Task: estimate the PBE result for delafossite AuAlO₂ [R3̄m] (remark: without LO-TO splitting).
Answer: top zone-centre optical mode 674 cm^-1

Task: estimate the PET-OMAD-S+D3(BJ) (machine-learned potential) result for Sc₂AlB₃N₆ [P6̄] (remark: without LO-TO splitting).
Answer: top zone-centre optical mode 1332 cm^-1

Task: estimate the PBE+D3 result for Ga₃AsSb₂ [Imm2] (-2.4% strain applied along the [100] axis) (remark: doubtful: the pseudopotential, basis or grid may have caused an error; without LO-TO splitting).
Answer: top zone-centre optical mode 251 cm^-1

Task: estimate the PBEsol result for MgZnSn2O6 [R3] (remark: without LO-TO splitting).
Answer: top zone-centre optical mode 610 cm^-1

Task: estimate the SevenNet-l3i5 (machine-learned potential) result for LiRh [P-6m2] (-3% biaxial strain in the (0001) plane, other dimensions held) (remark: without LO-TO splitting).
Answer: top zone-centre optical mode 388 cm^-1

Q: What does PBE give for rock-salt TiN [Fm-3m] (remark: without LO-TO splitting)?
A: The top zone-centre optical mode is 507 cm^-1.

Q: What does PBEsol give for actinium dihydride [Fm3̄m] (-2.25% strain applied along the [111] axis) (remark: without LO-TO splitting)?
A: The top zone-centre optical mode is 968 cm^-1.

Q: What does PET-OMat-S (machine-learned potential) give for MoPt [P-6m2] (-3% biaxial strain in the (0001) plane, other dimensions held) (remark: without LO-TO splitting)?
A: The top zone-centre optical mode is 233 cm^-1.

Q: What does SevenNet-l3i5 (machine-learned potential) give for K₂Nb₂O₃Se₃ [R3m] (remark: without LO-TO splitting)?
A: The top zone-centre optical mode is 412 cm^-1.

Task: estimate the PBEsol result for rock-salt ScN [Fm-3m] (on the lattice of HfN) (remark: without LO-TO splitting).
Answer: top zone-centre optical mode 293 cm^-1
As measured, ScN (Fm-3m) has a highest zone-centre phonon of 340.7 cm⁻¹ (film, spectroscopic ellipsometry).

Q: What does PET-OMat-S (machine-learned potential) give for MnZnSeTe [P3m1] (remark: not the ground state; without LO-TO splitting)?
A: The top zone-centre optical mode is 168 cm^-1.

Q: What does PBE give for strontium manganite [P6₃/mmc] (remark: without LO-TO splitting)?
A: The top zone-centre optical mode is 667 cm^-1.
Experimentally, SrMnO3 (Pm-3m) has a highest zone-centre phonon of 508 cm⁻¹ (polycrystal, 95.8% dense, 80 K, Raman).